r2SCAN+D3(BJ) run on ReMo3Se8 (space group P-6m2) finished: average volume per atom = 20.4 Å³/atom
AM05 run on In (space group Cmcm) finished: average volume per atom = 25.8 Å³/atom [lab value: In (I4/mmm): volume 26.14 Å³/atom (diffraction)]
DFT (r2SCAN) run on HgF2 (space group Pnma), uniaxial strain ε = +3% along [100] finished: strain energy = 2.290 meV atom⁻¹, σ (uniaxial, tension positive) = 1.860 GPa
PET-OMat-S (machine-learned potential) run on Ti3ZnN (space group P63/mmc) finished: single-crystal elastic constant C44 = 38.53 GPa, Poisson's ratio from the Hill-averaged bulk and shear moduli = 0.296, longitudinal sound velocity vl (polycrystalline) = 6.293 km s⁻¹, transverse elastic wave velocity in the polycrystal = 3.388 km s⁻¹, elastic-constant Debye temperature TD = 468.1 K
DFT (r2SCAN) run on CdZnSn2Sb4 (space group I-4) finished: average volume per atom = 33.2 Å³/atom
HSE06+D3(BJ) run on CuSCO3F3 (space group R-3) finished: enthalpy of formation = -1.29 eV/atom
HSE12s run on Zr6N (space group P-31m) finished: average volume per atom = 20.7 Å³/atom
MACE-MPA-0 (machine-learned potential) run on CdZrSeO6 (space group P312) finished: enthalpy of formation = -1.69 eV/atom
DFT (r2SCAN) run on ZrNb4 (space group R-3m) finished: near-Fermi-level density of states (DOS, window half-width ≈ 0.2 eV) = 1.416 states/eV per atom
SCAN run on Ti3Bi (space group P63/mmc) (remark: doubtful: it includes the strain energy of another functional's geometry) finished: enthalpy of formation = -0.18 eV/atom
PET-MAD-S 1.6 (machine-learned potential) run on Mg3CdTe4 (space group P-43m) finished: Tr(κL)/3 at 300 K = 7.283 W/mK, orientation-averaged phonon thermal conductivity at 300 K for isotopically pure material = 7.496 W/mK
DFT (r2SCAN) run on CaBi2ZrO6 (space group R3) finished: lowest q = 0 optical phonon frequency ν_opt (minus sign if imaginary) = 74.79 cm^-1, mean electronic dielectric constant ε∞ = 5.068, zero-frequency electronic refractive index (directional average) = 2.251, extraordinary minus ordinary refractive index = -0.067
DFT (r2SCAN) run on Rh3Ir (space group Pm-3m), +3% uniaxial strain along [001] (remark: without LO-TO splitting) finished: ω_max(Γ) = 224 cm^-1
DFT-PBEsol run on ZrTiMo2N2 (space group Pm) (remark: without LO-TO splitting) finished: ω_max(Γ) = 603 cm^-1
PBEsol+DMFT run on SrPtPdGa2 (space group I-4m2) finished: max. long-lived d moment (PM state) = 0.019 μ_B, max. instantaneous d moment = 0.701 μ_B, quasiparticle mass enhancement factor m*/mb = 1.006
DFT (r2SCAN) run on Zr2Ni2Sn (space group Cmmm), biaxially strained by +0.75% in the (010) plane (remark: without LO-TO splitting) finished: ω_max(Γ) = 247 cm^-1
DFT (LDA) run on A15 V3Pt (space group Pm-3n), +2.4% biaxial strain in the (001) plane finished: near-Fermi-level density of states (DOS, window half-width ≈ 0.2 eV) = 1.422 states/eV per atom, strain energy = 21.60 meV atom⁻¹, mean in-plane stress (negative in compression) = 10.60 GPa
r2SCAN+D4 run on Cd4S3Te (space group Pmn21) finished: enthalpy of formation = -0.76 eV/atom
hybrid DFT (HSE06) run on NbTiGe (space group I4/mmm), lattice fixed to that of HfTiGe finished: lowest q = 0 optical phonon frequency ν_opt (minus sign if imaginary) = 81.83 cm^-1
MS-PBEl run on Ta2NbCN2 (space group Pm) finished: average volume per atom = 11.7 Å³/atom
PET-OMAD-S (machine-learned potential) run on V3Cr2W7 (space group Immm), biaxially strained by +2.4% in the (100) plane finished: strain energy = 17.80 meV atom⁻¹, mean in-plane stress (negative in compression) = 8.130 GPa
DFT-PBEsol run on Li4OBr2 (space group I4/mmm), +0.75% uniaxial strain along [110] finished: lowest q = 0 optical phonon frequency ν_opt (minus sign if imaginary) = 86.08 cm^-1
PET-OMat-S (machine-learned potential) run on Cu3Sn2S2 (space group R-3m) finished: G_VRH = 17.23 GPa, polycrystalline Young's modulus (Hill) = 45.38 GPa, single-crystal elastic constant C11 = 58.79 GPa, single-crystal elastic constant C12 = 25.70 GPa, single-crystal elastic constant C13 = 30.15 GPa, single-crystal elastic constant C33 = 90.61 GPa
hybrid DFT (HSE06) run on TaB (space group Cmcm), under +4.5% shear between [100] and [010] (remark: without LO-TO splitting) finished: ω_max(Γ) = 617 cm^-1